Simulation summary

| Crystal | Space group | System | Functional | Remark | Result | measured |
|---|---|---|---|---|---|---|
| MgCd4S3Te2 | Cm, #8 | - | DFT-r2SCAN | - | me* 0.15 m0 | - |
| CdHgZn6Te7Se | Cm, #8 | - | Stillinger-Weber (force field) | - | Hill shear modulus 20.39 GPa; modulus of elasticity (Hill average) 54.18 GPa; maximum zone-centre vibrational frequency of the computational cell 294.5 cm⁻¹; ΔE_mix vs. Cm CdHgZn6Te8 and Cm CdHgZn6Se8 10.09 meV atom⁻¹; Poisson's ratio νH in the Hill approximation 0.329; vL (polycrystal) 3.637 km/s | - |
| ScPt5Sb | P4/mmm, #123 | - | LDA (VWN) | doubtful: the average over energy may be far from the value at the Fermi level itself, and can even change the other way | N(E) within ~0.4 eV of EF 0.259 states/eV per atom | - |
| La3Pd | - | thin film exposing the (100) face, about 7 Å thick | DFT-PBEsol | - | theoretical band-gap energy 0.00 eV | - |
| monoclinic indium vanadate | C2/m, #12 | silver on the indium site (Ag_{In}) (site 2 of 2), 1 in 4 | DFT-HSE06 | - | ΔE_sub 6.01 eV | - |
| Hf3S | I-4, #82 | - | DFT-PBEsol | - | cell volume per atom 18.2 Å3/atom | - |
| MgZnIn | - | thin film exposing the (11-20) face, about 9 Å thick, with Tl for the outermost In | DFT-r2SCAN | - | E_vac − EF 4.08 eV | - |
| TiNbWRu | Pmmm, #47 | neutral titanium-on-niobium antisite (TiNb), 32-atom cell, from the pure elements | DFT-r2SCAN | - | formation energy -0.23 eV | - |
| YNi2In | P63/mmc, #194 | - | r2SCAN+rVV10 | - | formation energy per atom -0.41 eV atom⁻¹ | - |
| Y25Sb5Se18Cl2 | C2 | close pair | DFT-PBEsol | - | N(E) within ~0.4 eV of EF 0.489 states/eV per atom | - |
| Cs2MgMnF6 | P4/mmm, #123 | - | DFT-PBEsol | - | formation energy per atom -2.88 eV atom⁻¹ | - |
| (100) LaRhPdSbAs surface | P4/nmm, #129 | 13.4 Å film | DFT-PBEsol | - | N(E) within ~0.2 eV of EF 0.540 states/eV per atom | - |
| Bi2S2Te | R3m, #160 | - | PET-OMAD-S+D3(BJ) (machine-learned potential) | - | Hill shear modulus 21.57 GPa; modulus of elasticity (Hill average) 56.02 GPa; elastic constant C11 79.26 GPa; elastic constant C12 25.59 GPa; elastic constant C13 37.05 GPa; elastic constant C33 60.48 GPa | - |
| (001) Ti5CN4 surface | I4/mmm, #139 | 10.6 Å film | DFT-PBEsol | - | surface energy per unit area 1.60 J/m^2 | - |
| Sr8AuP5 | I-4, #82 | neutral phosphorus monovacancy (VP) (site 1 of 2), 28-atom cell | optB88-vdW | doubtful | net spin magnetic moment per cell 0.001 μ_B; maximum atom-resolved spin moment 0.000 μ_B | - |
| In3Al2N3P2 | Cm, #8 | - | DFT-r2SCAN | - | formation energy per atom -0.45 eV atom⁻¹ | - |
| VTaCSe2 | P3m1, #156 | - | r2SCAN+D3(BJ) | - | formation energy per atom -0.83 eV atom⁻¹ | - |
| Mg2B | P-3m1, #164 | - | DFT-PBEsol | - | formation energy per atom -0.05 eV atom⁻¹ | - |
| La3Si2CO9F3 | Amm2, #38 | - | DFT-r2SCAN | doubtful | hole eff. mass (directional harmonic avg.) 7.447 m0 | - |
| NbVAs2Te2 | C2/c, #15 | - | PET-OMat-S (machine-learned potential) | - | transverse acoustic velocity vT in polycrystalline form 2.806 km/s; elastic-constant Debye temperature TD 338.9 K | - |
| HfZrS2Te2 | Cm | sheet, 2 layers | r2SCAN+D3(BJ)-ATM+SOC | - | ionization potential (IP) 5.02 eV | - |
| kesterite-type copper zinc germanium sulfide | - | - | AM05 | - | theoretical widest gap in the density of states around EF 0.901 eV; theoretical HOMO-LUMO energy gap ΔEHL 0.901 eV | band gap = 2.25 eV (single crystal, spectroscopic ellipsometry at room temperature) |
| C11b Ti2Pd | - | platinum on the palladium site (PtPd), 20% Pt | DFT (LDA) | - | N(E) within ~0.4 eV of EF 0.787 states/eV per atom | - |
| (11-20) Na2Li2SrP2 surface | R-3m, #166 | 6.6 Å film | SCAN+rVV10 | - | ionization potential (IP) 3.64 eV | - |